Simulation summary

compound, symmetry, system, functional, E_form [eV/atom], experimental value
BiMg₃Al₅Te₉ (bismuth magnesium aluminum telluride), P1, -, r2SCAN+rVV10, -0.63, -
BaSc₄Ru₂Sb (barium scandium ruthenium antimonide), Cmcm, no spin, r2SCAN+rVV10, -0.75, -
Ag₃TaTe₂Se₂, Cmm2, -, DFT-r2SCAN, -0.39, -
LiMg₆ScGa₈Al₈O₃₂, P1, -, DFT-r2SCAN, -2.84, -
Mg₃HgO₂F₄, C2/m, -, DFT-r2SCAN, -2.95, -
ScV₂O₄ (scandium vanadium oxide), Fd3̄m, -, DFT-r2SCAN, -2.95, -
Mo₁₀As₇ (molybdenum arsenide), Pm, -, DFT-r2SCAN, -0.15, -
NiAs-type PtSn, P6₃/mmc, -, DFT-r2SCAN, -0.61, "formation enthalpy = -117 kJ/mol (give or take 0.022, at 298 K, by direct calorimetry)"
KNbTe2, R3m, -, r2SCAN+rVV10, -0.79, -
elpasolite caesium sodium bismuth chloride, -, -, r2SCAN+rVV10, -1.94, -
Na₄Ag₂MnCl₈ (sodium silver manganese chloride), I4/mmm, -, r2SCAN+rVV10, -1.66, -
Ni4Co2O5(O2), P-3m1, -, r2SCAN+U, -1.08, -
Cd₂Sn₇Te₁₀ (cadmium tin telluride), P3̄m1, -, DFT-r2SCAN, -0.29, -
Li₃RhH(C₆H₃O₃N)(C₆H₄O₃N)₃·4H₂O, P1, -, r2SCAN+D4, -0.51, -
germanium monoarsenide, I4₁/a, -, DFT-r2SCAN, 0.09, -
Tb₂MgNi₉Ga₃B₃, R3̄m, -, DFT-r2SCAN, -0.53, -